First-principles data

We ran GGA-PBEsol on a neutral Li<sub>i</sub> center in tetragonal ordered Hf<sub>0.5</sub>Zr<sub>0.5</sub>O<sub>2</sub> (space group I4<sub>1</sub>/a, no. 88) (24-atom cell, from the pure elements) and found that its formation energy is 1.73 eV.
We ran r²SCAN on a neutral Cr<sub>Au</sub> center in rhombohedral AuCrO<sub>2</sub> (space group R-3m, no. 166) (28-atom cell) and found that its calculated widest gap near the Fermi level is 0.427 eV and its calculated gap between filled and empty levels is 0.427 eV.
When the (110) facet of W (11.2 Å film) is calculated with GGA-PBEsol, the mean distance to the nearest neighbour is 2.679 Å, the distance between the film's outermost nuclei is 8.766 Å and the shortest distance between two atoms is 2.666 Å.
When L12 PtNi<sub>3</sub> is calculated with PET-OMat-S (machine-learned potential), the volume is 12.1 Å³ per atom.
We ran LDA on a neutral V<sub>Sb</sub> center in AlSb (32-atom cell, Sb-rich) and found that its formation energy is 3.87 eV.
We ran GGA-PBEsol on a neutral N<sub>i</sub> center in Zr<sub>2</sub>InC MAX phase (space group P6<sub>3</sub>/mmc, no. 194) (32-atom cell) and found that its density of states within about 0.4 eV of the Fermi level is 0.361 states/eV per atom.
We ran LDA (VWN)+U on a sheet of CdCl2-type CoCl<sub>2</sub> (3 layers) and found that its largest spin moment on one atom is 2.664 μB.
We ran r²SCAN on a neutral V<sub>Ta</sub> center in cubic Ta<sub>2</sub>Si (space group Fm-3m, no. 225) (24-atom cell) and found that its density of states within about 0.4 eV of the Fermi level is 0.565 states/eV per atom.
We ran PET-OMat-S (machine-learned potential) on orthorhombic ordered In<sub>0.25</sub>Ga<sub>0.75</sub>As (space group Amm2, no. 38) and found that its volume is 25.3 Å³ per atom.
We ran r²SCAN on a Se<sub>Te</sub> center in trigonal HgTe (space group P3<sub>2</sub>21, no. 154) (1 in 12) and found that its lattice constant a is 4.678 Å, its lattice constant c is 10.37 Å, its mean distance from the doped site to its 2 nearest neighbours is 2.536 Å and its change in volume per atom is -0.991 %.
We ran r²SCAN on the (010) facet of orthorhombic InSe (space group Pnnm, no. 58) (16.6 Å film) and found that its work function is 4.32 eV. Experiment gives InSe (R3m) a work function of 4.5 eV ((001) face, XPS secondary-electron cutoff).
When a Cd<sub>Al</sub> center (site 2 of 2) in trigonal ordered Ga<sub>0.25</sub>Al<sub>0.75</sub>As (space group P-3m1, no. 164) (1 in 12) is calculated with LDA (remark: doubtful: it includes the strain energy of another functional's geometry), the substitution energy is 1.19 eV.
When orthorhombic RhIrO<sub>4</sub> (space group Cmmm, no. 65) is calculated with r²SCAN, the density of states within about 0.2 eV of the Fermi level is 0.530 states/eV per atom.
We ran GGA-PBEsol on a neutral O<sub>i</sub> center in triclinic ordered Hf<sub>0.5</sub>Ti<sub>0.5</sub>Si<sub>2</sub> (space group P-1, no. 2) (36-atom cell) and found that its density of states within about 0.4 eV of the Fermi level is 0.294 states/eV per atom.
We ran bond-order (force field) on cubic ordered Zn<sub>0.25</sub>Cd<sub>0.75</sub>Te (space group P-43m, no. 215) and found that its volume is 32.3 Å³ per atom.
When a neutral Al<sub>In</sub> center in trigonal InGaAlAs<sub>3</sub> (space group P3m1, no. 156) (24-atom cell, from the pure elements) is calculated with GGA-PBE, the formation energy is -0.62 eV.